Computed values

[PBEsol+D3(BJ)] (1 0 0) AlGa2As3 surface in Imm2, 8.1 Å thick layer: calculated direct gap Eg,dir = 1.305 eV
[rev-vdW-DF2] MoWTe4 in Cm: calculated direct gap Eg,dir = 0.948 eV
[HSE06@PBE] (11-20) InBPSb surface in P3m1, 3.9 Å thick layer: calculated direct gap Eg,dir = 1.510 eV
[HSEsol] Zn2MgO3 in P3m1: calculated direct gap Eg,dir = 2.792 eV; vs measured: Zn2MgO3 (alloy, P63mc): band gap 3.99 eV (film, optical transmission)
[DFT (PBEsol)] CsHClF in Ima2: calculated direct gap Eg,dir = 5.165 eV
[HSE06@PBE] stolzite (lead(II) tungstate), (0 0 1)-oriented surface, 6.1 Å thick layer: calculated direct gap Eg,dir = 4.981 eV; vs measured: bulk PbWO4 (I41/a): optical gap 3.8 eV (Urbach fit of room-temperature absorption edge)
[DFT (PBE)] (11-20) ZnHg2Cd2Te5 surface in R3m, 4.6 Å thick layer: calculated direct gap Eg,dir = 1.627 eV
[r2SCAN+D3(BJ)] Sn4S3Se5 in Pm: calculated direct gap Eg,dir = 1.083 eV
[DFT (r2SCAN)] (1 0 0) AgSrSF surface in P4/nmm, 4.0 Å thick layer: calculated direct gap Eg,dir = 1.588 eV
[DFT (PBEsol)] Cu2O in Pn-3m, (111) surface, 9.8 Å film: calculated direct gap Eg,dir = 0.543 eV; vs measured: bulk Cu2O (Pn-3m): band gap 2.17 eV (0 K, direct)
[vdW-DF-C09] (1 0 0) silver copper sulfide surface in Cmcm, 7.8 Å thick layer: calculated direct gap Eg,dir = 1.703 eV; vs measured: bulk AgCuS (room-temperature orthorhombic (beta), Cmc21): band gap 0.9 eV (optical diffuse reflectance)
[DFT (PBEsol)] 1T-hafnium disulphide, two-dimensional (2D) nanosheet, 4-layer: calculated direct gap Eg,dir = 1.776 eV
[r2SCAN+D3(BJ)] BiSbS3 in C2/m, two-dimensional (2D) nanosheet, 2-layer: calculated direct gap Eg,dir = 0.707 eV
[DFT-LDA] PbSn3O4 in P4mm, sheet, 2 layers: calculated direct gap Eg,dir = 1.113 eV
[RPBE] ScGeSbTe4 in R3m, sheet, 1 layer: calculated direct gap Eg,dir = 0.429 eV
[optB86b-vdW] GeSi2 in C2/m: calculated direct gap Eg,dir = 1.077 eV